According to M06-HF, α-BaCu2Se2 (+3% equibiaxial strain in (001), other strain components zero) has a computed smallest direct gap of 7.107 eV and a median energy of the optical transitions of 11.63 eV. In the lab, unstrained BaCu2Se2 (Pnma) shows a band gap of 1.63 eV (diffuse reflectance).